Computed values

HSEsol predicts that Pb4SnSe5 in I4/mmm (under biaxial strain of +0.8% in the (001) plane) has a theoretical minimum vertical band gap of 0.322 eV.
HSE06@PBE predicts that ordered Ge0.25Si0.75O2 in C2 (ε_biax = -2.25% in the (001) plane, all other strains zero) has a theoretical minimum vertical band gap of 6.634 eV.
DFT (r2SCAN) gives K4ZnHgCl8 in Pm a theoretical minimum vertical band gap of 3.537 eV.
hybrid DFT (HSE06) gives SiSSe in P3m1 a theoretical minimum vertical band gap of 2.277 eV.
HSE06@PBE predicts that fluorite calcium fluoride (ε_biax = +2% in the (001) plane, all other strains zero) has a theoretical minimum vertical band gap of 9.134 eV. In experiments on unstrained CaF2 (Fm-3m), the smallest direct gap is 12.1 eV (far-UV reflectance).
GW (G₀W₀@PBE) predicts that CdHgZn2S4 in P3m1 has a theoretical minimum vertical band gap of 1.229 eV.
DFT-LDA gives bronze-phase titania (ε_biax = +3% in the (001) plane, all other strains zero) a theoretical minimum vertical band gap of 2.806 eV. As measured, unstrained TiO2 (anatase, I41/amd) has a smallest direct gap of 3.5 eV.
GW (G₀W₀@PBE) gives SrHBr (strontium hydride bromide) in P4/nmm (cell parameters taken from SrHI) a theoretical minimum vertical band gap of 5.753 eV.
rev-vdW-DF2 gives SnGeSeTe in Pm a theoretical minimum vertical band gap of 0.562 eV.
hybrid DFT (HSE06) gives a freestanding sheet of SnPtS2Se2 a theoretical minimum vertical band gap of 1.891 eV.
HSE06@PBE predicts that RbNaH2O2 in Pm (ε = -3% along [001], all other strain components zero) has a theoretical minimum vertical band gap of 4.379 eV.
HSEsol predicts that ordered CdSe0.5Te0.5 in R3m (ε_biax = +3% in the (0001) plane, all other strains zero) has a theoretical minimum vertical band gap of 0.927 eV.
DFT (r2SCAN) predicts that WMoS2Se2 in P-3m1 has a theoretical minimum vertical band gap of 1.372 eV. Measurements on WMoS2Se2 (alloy, P63/mmc) find an optical gap of 1.74 eV (nanostructure, UV-Vis absorbance).
B3LYP predicts that Sb2OSe2 in P4/nmm (ε_[100] = -1%, uniaxial) (remark: doubtful: the step to a band edge, which was taken from another method's bands, may not hold here) has a theoretical minimum vertical band gap of 0.614 eV.
hybrid DFT (HSE06) predicts that Sn2GeSeTe2 in P3m1 has a theoretical minimum vertical band gap of 0.615 eV.
GW (G₀W₀@PBE) gives zinc-blende SiGe in F-43m (+1.5% biaxial strain in the (001) plane) a theoretical minimum vertical band gap of 1.803 eV.
HSE06@PBE predicts that HfWO5 in I4mm (at 10 GPa) has a theoretical minimum vertical band gap of 3.491 eV.
DFT (PBEsol) gives In3PAsSb in P3m1 (remark: doubtful: the gap is so narrow that the bands may be crossed or inverted) a theoretical minimum vertical band gap of 0.040 eV.
DFT (PBE) gives Ge4SSeTe2 in Pm (+1.12% [100]/[010] shear strain) a theoretical minimum vertical band gap of 0.493 eV.
GLLB-SC gives MgSiAs2 (magnesium silicon arsenide) in Pna21 a theoretical minimum vertical band gap of 2.703 eV. Measurements on MgSiAs2 (I-42d) find a band gap of 1.83 eV.
PBE0+D3(BJ) gives ordered Mg0.6Cd0.4O in Immm (ε_biax = +3% in the (001) plane, all other strains zero) a theoretical minimum vertical band gap of 3.894 eV.
vdW-DF-cx predicts that ScZnAlO4 in R3m (under biaxial strain of -1% in the (0001) plane) has a theoretical minimum vertical band gap of 3.403 eV.
r2SCAN+rVV10 predicts that SiGe3 in P-4m2 has a theoretical minimum vertical band gap of 0.845 eV.
HSEsol gives Cu2O (copper(I) oxide) in Pn-3m (ε_biax = +2.4% in the (111) plane, all other strains zero) a theoretical minimum vertical band gap of 1.899 eV. In the lab, unstrained Cu2O (cuprite, Pn-3m) shows a band gap of 2.0 eV.